Calculated properties

| crystal | space group | system | experiment | theory | result |
|---|---|---|---|---|---|
| K2CdSnO4 | #5 | - | - | r2SCAN+rVV10 | shear elastic modulus 19 GPa; E-modulus 49 GPa |
| Ba2Ta5O9 (201) | #123 | - | - | DFT (r2SCAN) | surface energy σ 1.54 J m⁻² |
| MgGaGeN3 | #9 | - | - | DFT (r2SCAN) | cell volume per atom 11.6 A^3/atom |
| NiPdAs | #189 | - | - | DFT (r2SCAN) | compression modulus 166 GPa |
| ordered ZnSe0.75S0.25 | #215 | - | - | the study of doping limits (r2SCAN, against HSE06's band edges) | p-type doping limit relative to the valence band maximum -0.43 eV; n-type Fermi-level limit below EC -0.096 eV |
| Ti5Si4 | #62 | - | Ti5Si4 (tetragonal, P41212): density = 4.25 g/cm³ | DFT (r2SCAN) | density 4.30 g cm⁻³; energy above the convex hull of competing phases -17 meV/atom; E_coh per atom 5.49 eV atom⁻¹; DOS at the Fermi level 0.52 per eV per atom |
| Ag4In3Sb(SeO4)8 | #12 | - | - | r2SCANh | magnetic moment per atom 0.00 μB/atom |
| monoclinic double perovskite Lu2NiMnO6 | - | double counting: following, kelvin: 600 | Lu2NiMnO6 (P21/c): band gap = 1.56 eV (UV-visible absorption) | r2SCAN+DMFT at 600 K, paramagnetic | DMFT-calculated electronic gap of the paramagnet 3.0 eV; largest persistent on-site moment along one axis in the paramagnetic DMFT solution 2.92 μB; highest DMFT-calculated instantaneous local moment along the quantization axis 3.10 μB |